DFT results

Compound  Symmetry  System  Theory  Volume per atom [A^3/atom]  experiment
Cu₂HgSiSe₄  I4̄, #82  -1.6% biaxial strain parallel to (001)  MACE-MPA-0+D3(BJ) (machine-learned potential)  22  -
cubic rubidium lead bromide  Pm3̄m, #221  -  DFT (PBEsol)  41  -
omega-titanium  -  external pressure of 8 GPa  MEAM (force field)  17  Ti (P63/mmc) at ambient pressure: volume 17.66 Å³/atom (diffraction)
Cu₂InGaO₄  Imm2, #44  -  SevenNet-0 (machine-learned potential)  13  -
Zn₅S₄Se  I4̄m2, #119  +1.2% biaxial strain parallel to (001)  DFT (PBEsol)  20  -
PbSi₅C₆  P31m, #157  -  PET-OMat-S (machine-learned potential)  12  -
Cd₂SeS  Pmn2₁, #31  +1.5% biaxial strain parallel to (001)  DFT (PBE)  28  -
ceria  P4₂/mnm, #136  -  DFT (PBE)  16  CeO2 (Fm-3m): volume 13.19 Å³/atom (295 K, diffraction)
Zn₄GeSiO₈  I4̄, #82  -  SevenNet-l3i5 (machine-learned potential)  12  -
PdNiGe  P4/nmm, #129  -1.5% biaxial strain parallel to (001)  DFT (PBE)  14  -
In₄C₂Ge  R3m, #160  -  DFT (LDA)  20  -
Mn₃Fe₄Co  C2/m, #12  -2% strain applied along the [100] axis  MEAM (force field)  12  -
Nb₂Ru₃Co₃  P4̄m2, #115  -0.5% strain applied along the [100] axis  DFT (PBEsol)  13  -
CuPt-ordered InGaSb₂  -  external pressure of 3 GPa  DFT (PBE)  31  -
Ge₂STe  Cm, #8  -  DFT (PBEsol)  23  -
Ag₇Cd  Cmmm, #65  -2% biaxial strain parallel to (010)  DFT (LDA)  16  -